Computed values

Compound & Symmetry & System & Functional & Remark & Result & observed \\
\hline
As4 Mo1 P4 Ta3 & Cm, monoclinic & $\mathrm{Pb_{Ta}}$ (next to 5 As, 3 P and 3 Ta), 1 of 9 replaced & r2SCAN+SOC & doubtful: it includes the strain energy of another functional's geometry & substitution energy E$_{sub}$ 4.97 eV & - \\
Sr$_2$Ta$_2$O$_7$ (strontium pyrotantalate) & C2/m, monoclinic & (110) slab, film thickness 11.2 Å & r2SCAN & - & electron affinity 1.72 eV & - \\
Ca2 O5 W1(001) surface & C2, monoclinic & film thickness 21.5 Å & BLYP & doubtful: it includes the strain energy of another functional's geometry & γ$_{surf}$ 0.60 J/m2 & - \\
Hf1 Nb1 Pd1 & - & slab model of the (100) surface, around 8 Å in thickness, indices relative to the ordered structure's axes, outermost Pd exchanged for Ag & HSE06 & - & calculated band gap 0.00 eV & - \\
alpha-vanadium pentoxide & Pmmn, orthorhombic & $\mathrm{Te_{V}}$, 1 of 8 replaced & HSE06 & doubtful: it relaxed to a cell whose proportions differ from the given one's by over 8% & substitution energy E$_{sub}$ 6.66 eV & - \\
CmSe$_2$ & P4/nmm, tetragonal & - & PBEsol & - & unit-cell parameter a 4.049 Å; unit-cell edge length c 8.306 Å & - \\
V1 W2(001) surface & I4/mmm, tetragonal & film thickness 9.2 Å & LDA & - & work function φ 3.88 eV & - \\
Ag1 Al2 V1 & P4/mmm, tetragonal & - & PBEsol+DMFT & - & largest persistent d-electron local moment in the paramagnet 0.242 μB; instantaneous d-shell moment (maximum over sites) 1.856 μB; m*/m$_{band}$ 1.257 & - \\
Mo1 Ta3 W2 & P3m1, trigonal & - & PBEsol & - & elastic stiffness coefficient c$_{33}$ 375.3 GPa; elastic stiffness coefficient c$_{44}$ 92.24 GPa; Poisson's ratio from the Hill-averaged bulk and shear moduli 0.356; v$_L$ (polycrystal) 4.648 km/s; polycrystalline transverse sound velocity 2.197 km/s; Debye temperature Θ$_D$ from the average sound velocity 289.5 K & - \\
Ge4 La1 Sr1(100) surface & I$\bar{4}$m2, tetragonal & film thickness 9.0 Å & PBEsol & - & density of states N(E) averaged over approximately E$_F$ ± 0.2 eV 0.387 states/eV per atom & - \\
Au1 Ni4 Ti1 & F$\bar{4}$3m, cubic & neutral $\mathrm{V_{Ti}}$, 24-atom cell, chemical potentials of the pure elements & r2SCAN & - & formation enthalpy 4.58 eV & - \\
Pt4 S3 Se7 V1 & Cm, monoclinic & 2D form, 1L & r2SCAN+D3(BJ) & - & formation energy from the elements -0.41 eV/atom & - \\
Al6 Ta1 Ti5 & Cmmm, orthorhombic & vanadium incorporated on the titanium sublattice (next to 8 Al, 1 Ta and 3 Ti), 1 of 15 replaced & mBEEF & - & density of states N(E) averaged over approximately E$_F$ ± 0.4 eV 0.692 states/eV per atom & - \\
Ba1 In2 Ir1 & Cmcm, orthorhombic & - & PBEsol & - & mean atomic volume 25.0 Å³ per atom & volume 25.71 Å³/atom (diffraction) \\
Bi2 In1 Sb3 Te9 & P3m1, trigonal & neutral $\mathrm{F_{i}}$, 45-atom cell, chemical potentials of the pure elements & r2SCAN+D3(BJ) & - & formation enthalpy -2.38 eV & - \\
Pt4NiCu4 & - & (001) film, about 7 Å thick (on the ordered crystal's own axes), with Li for the outermost Cu & PBEsol & - & avg. NN distance r$_{NN}$ 2.543 Å; thickness between the outermost atoms 5.857 Å; shortest interatomic distance between a substituted site and the remainder of the film 2.596 Å & - \\